* Ti4Hf4CN7 [Amm2], at 5 GPa: PBE+rVV10L DOS near EF (about ±0.4 eV) 0.327 states/eV per atom
* CuNi4GaSe8 [F-43m], -1.5% biaxial strain in the (110) plane: GGA-PBEsol DOS near EF (about ±0.4 eV) 0.580 states/eV per atom, elastic strain energy 3.810 meV/atom
* MnCuZnAl intermetallic [#99]: GGA-PBEsol DOS near EF (about ±0.4 eV) 0.458 states/eV per atom, spin polarization ratio near the Fermi energy -20.96 %, highest spin magnetic moment among all atomic sites 2.735 μB
* CuAl2-type CrSb2, ferromagnetic: MS2 DOS near EF (about ±0.4 eV) 0.658 states/eV per atom, spin polarization ratio near the Fermi energy 11.13 %, highest spin magnetic moment among all atomic sites 2.877 μB; vs measured: CrSb2 (orthorhombic marcasite, Pnnm): ordered moment = 1.9 μB (for Cr, neutron diffraction)
* Y3Pd4 intermetallic [#148], uniaxially strained by +3% along [0001]: LAK DOS near EF (about ±0.4 eV) 0.498 states/eV per atom
* L11 PdPt [R-3m]: DFT-LDA (remark: doubtful) DOS near EF (about ±0.4 eV) 1.531 states/eV per atom
* ordered Hf0.375Zr0.625Si [#6], in the unit cell of Hf3Ti5Si8: GGA-PBE DOS near EF (about ±0.4 eV) 0.265 states/eV per atom
* Sn2Si4C3Ge3 [#156]: DFT-LDA DOS near EF (about ±0.4 eV) 0.267 states/eV per atom
* NbMoSn2S8 [Pmm2]: MS2 DOS near EF (about ±0.4 eV) 0.377 states/eV per atom
* Sb2TaOsO8 [#82]: r²SCAN DOS near EF (about ±0.4 eV) 0.166 states/eV per atom, spin polarization ratio near the Fermi energy -54.19 %, highest spin magnetic moment among all atomic sites 0.562 μB
* In4B2P3Sb2As [Cm]: GGA-PBEsol DOS near EF (about ±0.4 eV) 0.294 states/eV per atom
* copper iron selenide Cu2FeSe3 [#187]: r²SCAN (remark: not the ground state) DOS near EF (about ±0.4 eV) 0.545 states/eV per atom, spin polarization ratio near the Fermi energy -53.97 %, highest spin magnetic moment among all atomic sites 3.134 μB
* NbAl5 [R-3c]: GGA-PBE (remark: doubtful: the average over energy may be far from the value at the Fermi level itself, and can even change the other way) DOS near EF (about ±0.4 eV) 0.296 states/eV per atom
* ordered TiS0.5Se1.5 [#164], P-3m1 ordered phase, 25% dissimilar pairs: PBE+D3(BJ) DOS near EF (about ±0.4 eV) 0.313 states/eV per atom, energy difference ΔE with respect to the P3m1 ordered configuration 0.030 meV/atom
* Pb5Ge11 [P3m1], +3% biaxial strain in the (0001) plane: DFT-LDA DOS near EF (about ±0.4 eV) 0.208 states/eV per atom
* tungsten telluride WTe2 [#205]: rVV10 DOS near EF (about ±0.4 eV) 1.348 states/eV per atom, E − E_2H 443.0 meV/atom
* Ag11CuSn4 intermetallic [#25]: GGA-PBE (remark: doubtful: the k-mesh, or the interpolation on it, may be too coarse) DOS near EF (about ±0.4 eV) 0.256 states/eV per atom
* cobalt nickel silicide Co2Ni3Si10 [#12], -1% isotropic strain within the (001) plane: DFT-LDA DOS near EF (about ±0.4 eV) 0.183 states/eV per atom
* Al2B4N5Sb [#156]: PBE+D3(BJ) (remark: doubtful: the k-mesh, or the interpolation on it, may be too coarse) DOS near EF (about ±0.4 eV) 0.135 states/eV per atom
* chromium niobium nitride CrNbN2 [#123]: AM05 DOS near EF (about ±0.4 eV) 0.475 states/eV per atom, spin polarization ratio near the Fermi energy 7.23 %, highest spin magnetic moment among all atomic sites 2.318 μB
* tungsten tin sulfide WSnS4 [#74], -3% isotropic strain within the (001) plane: DFT-LDA DOS near EF (about ±0.4 eV) 0.394 states/eV per atom
* titanium tungsten niobium sulfide TiW2NbS8 [#156], -2% isotropic strain within the (0001) plane: PBE+D3(BJ) DOS near EF (about ±0.4 eV) 0.292 states/eV per atom, elastic strain energy 12.63 meV/atom, mean in-plane stress σ∥ (positive = tensile) -5.607 GPa
* NbW3S3Se5 [#6], +3.6% isotropic strain within the (001) plane: DFT-LDA DOS near EF (about ±0.4 eV) 0.240 states/eV per atom
* ordered PdTe0.5Se1.5 [#4], -0.75% isotropic strain within the (010) plane: GGA-PBE DOS near EF (about ±0.4 eV) 0.565 states/eV per atom